Calculated properties

| Formula | Space group | Case | Theory | Remark | Volume [Å³/atom] | measured |
|---|---|---|---|---|---|---|
| Pb2SnSTe2 | C2/c, No. 15 | - | r2SCAN | - | 31.3 | - |
| Hg5Cu4Mn | P4/mmm, No. 123 | under biaxial strain of -1.2% in the (001) plane | MACE-MPA-0 (machine-learned potential) | - | 17.1 | - |
| SnSrCu2Se4 | I-42m, No. 121 | - | PBEsol | - | 24.2 | - |
| ordered NaIn0.5Ga0.5Te2 | Amm2, No. 38 | - | SG4 | - | 35.6 | - |
| Al3Zr2 | Fdd2, No. 43 | under biaxial strain of -3% in the (001) plane | rVV10 | - | 18.0 | - |
| ZnBa3Se4 | R-3c, No. 167 | - | AM05 | - | 32.2 | - |
| YLaGeN2O2 | P3m1, No. 156 | - | LAK | - | 17.6 | - |
| La2NTeF | C2/m, No. 12 | - | r2SCAN | - | 23.5 | - |
| Bi4In4HgTe | R3m, No. 160 | - | r2SCAN | - | 38.1 | - |
| U3Si2C2 | I4/mmm, No. 139 | - | HISS | doubtful: it relaxed to a cell whose proportions differ from the given one's by over 8% | 18.0 | - |
| PtCoF6 | P-31c, No. 163 | - | r2SCAN | - | 11.9 | PtCoF6 (R-3): volume = 12.46 Å³/atom (diffraction) |
| Y6As2SbBi3 | C2/m | at 3 GPa | PET-MAD-S 1.6 (machine-learned potential) | - | 27.5 | - |
| NiBa4 | Fdd2, No. 43 | under biaxial strain of +2% in the (001) plane | r2SCAN | - | 53.1 | - |
| BiInAu2Ni | P3m1, No. 156 | - | PBEsol | - | 22.2 | - |
| InZr5 | Cmmm, No. 65 | - | r2SCAN | - | 22.8 | - |
| epsilon1-copper germanide | Pmmn, No. 59 | uniaxial strain ε = +2.4% along [010] | r2SCAN | - | 12.5 | - |